Calculated properties

Within r²SCAN, Au$_6$NbNi [P4/mmm, tetragonal] is found to have a volume of 16.8 Å³/atom. Within PBEsol+DMFT, a (110) film of Cs$_2$NiRh$_2$S$_4$ (approximately 8 Å thick, indexed in the ordered unit cell, with O on the outermost S sites) is found to have a calculated band gap of 0.00 eV. The (110) surface plane of galena (PbS) [Fm$\bar{3}$m, cubic] (12.5 Å thin film) was studied in r²SCAN, where its mean distance to the nearest neighbour equals 2.760 Å, its distance between the film's outermost nuclei equals 10.78 Å and its shortest distance between two atoms equals 2.745 Å. Within GGA-PBEsol, the (010) surface plane of Ba$_2$Li$_2$S$_5$Th [C2/m, monoclinic] (8.4 Å thin film) is found to have a surface energy of 0.77 J/m2. A (11-20) film of GaTiZn (thickness t ≈ 8 Å) was studied in vdW-DF-cx, where its work function equals 4.68 eV. Within GGA-PBEsol, a (0001) film of Ca$_2$Mg$_4$Zn (approximately 15 Å thick, indexed in the ordered unit cell, with Ag on the outermost Mg sites) is found to have a work function of 3.94 eV. Within optPBE-vdW, a sheet of NiO$_2$ [P6$_3$mc, hexagonal] (3 ML) is found to have an electron effective mass of 0.87 m_e. A neutral Sc-on-Mg antisite in MgScPdNi [F-43m] (32-atom cell, from the pure elements) was studied in GGA-PBEsol, where its formation energy equals -0.46 eV. Within r²SCAN, Ge$_{11}$Si$_3$Sn$_2$ [Pm, monoclinic] is found to have a lattice constant a of 7.051 Å, a lattice constant b of 4.060 Å and a lattice constant c of 13.45 Å. The (100) surface of In5P2As3 [C2] (4.7 Å film) was studied in HSE, where its calculated band gap equals 0.83 eV. When In5P2As3 (alloy, F-43m) is measured, the band gap is 0.79 eV (film, 77 K, photoluminescence). Within r²SCAN+rVV10, the neutral C vacancy in C$_2$Ca$_2$Ni [P$\bar{3}$m1, trigonal] (supercell size: 30 atoms) is found to have a density of states within about 0.4 eV of the Fermi level of 0.503 states/eV per atom. Al$_2$Mg$_3$Tl$_4$ [C2/m, monoclinic] was studied in MACE-MPA-0 (machine-learned potential), where its volume equals 24.8 Å³/atom.